Calculated properties

Compound, Symmetry, System, Functional, Remark, Highest optical phonon frequency at Γ [cm^-1], measured
YScIn2N4, "Pmmm, no. 47", -, PBEsol, without LO-TO splitting, 566, -
Sc3In2N5, "R-3m, no. 166", "+1.5% (0001) biaxial strain, out-of-plane dimension fixed", MACE-MPA-0+D3(BJ) (machine-learned potential), without LO-TO splitting, 546, -
wurtzite cuprous chloride, "P63mc, no. 186", biaxially strained by +1% in the (0001) plane, SevenNet-l3i5 (machine-learned potential), without LO-TO splitting, 232, "unstrained CuCl (F-43m): highest zone-centre phonon 173 cm⁻¹ (single crystal, 80 K, Raman)"
Cd4Zn2S3Se3, "P3m1, no. 156", -, Stillinger-Weber (force field), without LO-TO splitting, 415, -
Ca2TiSnO6, P4/mmm, -, MACE-MPA-0 (machine-learned potential), without LO-TO splitting, 792, -
Cd5HgS6, "P3m1, no. 156", -, Stillinger-Weber (force field), without LO-TO splitting, 381, -
wurtzite SiGe, P63mc, "+2.4% biaxial strain in the (11-20) plane, other dimensions held", Tersoff (force field), without LO-TO splitting, 427, "Si0.5Ge0.5 (diamond-type random alloy, Fd-3m): highest zone-centre phonon 490 cm⁻¹ (film, 300 K, Raman scattering)"
AgCuAl2, Pmm2, -, PBE, without LO-TO splitting, 308, -